Simulation summary

With DFT (r2SCAN), we obtain for Ba2Pt2In (space group C2/c, monoclinic) an a-axis lattice constant of 10.59 Å, a length of lattice vector b of 6.316 Å, a cell length c of 8.485 Å, a crystallographic density D_x of 9.367 g/cc, a mean nearest-neighbor separation of 2.990 Å and a β angle of the conventional unit cell of 102.9 °.

With DFT (r2SCAN), we obtain for BaMnNiP2 (space group I-4m2, tetragonal) an a-axis lattice constant of 3.771 Å, a cell length c of 12.71 Å, a crystallographic density D_x of 5.751 g/cc, a mean nearest-neighbor separation of 2.445 Å and a mean bond length at the Ni site for 4-fold coordination of 2.222 Å.

With hybrid DFT (HSE06), we obtain for Cs3RbCd2Pb2 (space group Pm, monoclinic) an a-axis lattice constant of 7.396 Å, a length of lattice vector b of 7.068 Å and a cell length c of 7.657 Å.

With DFT (r2SCAN), we obtain for LaNiAu2 (space group Cmcm, orthorhombic) an a-axis lattice constant of 4.221 Å, a length of lattice vector b of 9.907 Å, a cell length c of 7.542 Å, a crystallographic density D_x of 12.46 g/cc, a mean nearest-neighbor separation of 2.701 Å and a shortest interatomic distance of 2.658 Å.

Calculations on Fe2B (space group I4/mcm) with DFT-PBEsol yield an a-axis lattice constant of 4.984 Å and a cell length c of 4.157 Å. Experiment gives it a = 5.11 Å.

Calculations on Sr2GdRuO6 (space group P21/c) with DFT-PBEsol (remark: not the ground state) yield an a-axis lattice constant of 5.750 Å, a length of lattice vector b of 5.834 Å and a cell length c of 9.945 Å. In the lab, it shows a = 5.81, b = 5.823 Å (powder, 295 K, X-ray Rietveld refinement, on the paper's own axes).

With DFT-PBEsol, we obtain for Ru2CoAl3 (space group P4/mmm) an a-axis lattice constant of 2.934 Å, a cell length c of 8.784 Å, a crystallographic density D_x of 7.511 g/cc, a mean nearest-neighbor separation of 2.528 Å and a shortest interatomic distance of 2.502 Å.

Calculations on InGa3TeSe3 (space group Cm) with HSE06+D3 yield an a-axis lattice constant of 17.17 Å, a length of lattice vector b of 3.892 Å, a cell length c of 6.752 Å, a crystallographic density D_x of 5.112 g/cc, a mean nearest-neighbor separation of 2.515 Å and a β angle of the conventional unit cell of 97.64 °.

Calculations on MgW4Ir5 (space group P4/mmm, tetragonal) with DFT (r2SCAN) yield an a-axis lattice constant of 2.789 Å, a cell length c of 19.16 Å, a crystallographic density D_x of 19.17 g/cc, a mean nearest-neighbor separation of 2.725 Å and a shortest interatomic distance of 2.674 Å.

With DFT (r2SCAN), we obtain for Mo substituting for W (next to 8 W) in V3W5 (space group Im-3m) (1 in 20) an a-axis lattice constant of 6.190 Å, an avg. dopant–NN distance (8 neighbors) of 2.675 Å and an atomic volume change ΔΩ/Ω_0 of -0.125 %.

Calculations on a Sb-for-Cd substitution (SbCd) (site 1 of 2) in MgCd3Se2Te2 (space group Cmm2, orthorhombic) (1 in 12) with DFT (r2SCAN) yield an a-axis lattice constant of 8.865 Å, a length of lattice vector b of 9.086 Å, a cell length c of 6.291 Å, an avg. dopant–NN distance (4 neighbors) of 2.972 Å and an atomic volume change ΔΩ/Ω_0 of 0.869 %.

Calculations on a Co-for-Ge substitution (CoGe) in hexagonal GeSb4Te7 (1 in 4) with r2SCAN+rVV10 yield an a-axis lattice constant of 4.250 Å, a cell length c of 23.92 Å, an avg. dopant–NN distance (6 neighbors) of 2.809 Å and an atomic volume change ΔΩ/Ω_0 of -1.833 %.

With DFT (r2SCAN), we obtain for K2LiGaAs2 (space group Cmce, orthorhombic) an a-axis lattice constant of 12.46 Å, a length of lattice vector b of 15.31 Å and a cell length c of 6.230 Å. Experimentally, K2LiGaAs2 (Cmce) has a = 12.445, b = 15.243, c = 6.232 Å (diffraction, on the paper's own axes).

Calculations on a Bi-for-Se substitution (BiSe) in wurtzite ZnSe (1 in 18) with DFT (r2SCAN) yield an a-axis lattice constant of 4.014 Å, a cell length c of 6.645 Å, an avg. dopant–NN distance (4 neighbors) of 2.641 Å and an atomic volume change ΔΩ/Ω_0 of 1.835 %.

Calculations on L12 TaCo3 (space group Pm-3m, cubic) with DFT-PBEsol yield an a-axis lattice constant of 3.589 Å, a crystallographic density D_x of 12.85 g/cc, a mean nearest-neighbor separation of 2.538 Å and a shortest interatomic distance of 2.538 Å. In the lab, it shows a = 3.67 Å (diffraction) and a density of 12.25 g/cm³ (α, Cu3Au type, X-ray density, metastable phase, X-ray diffraction).

Calculations on Fe substituting for Rh in WRh3 (space group P63/mmc) (1 in 18) with DFT (r2SCAN) yield an a-axis lattice constant of 5.453 Å, a cell length c of 4.338 Å, an avg. dopant–NN distance (12 neighbors) of 2.684 Å and an atomic volume change ΔΩ/Ω_0 of -0.496 %.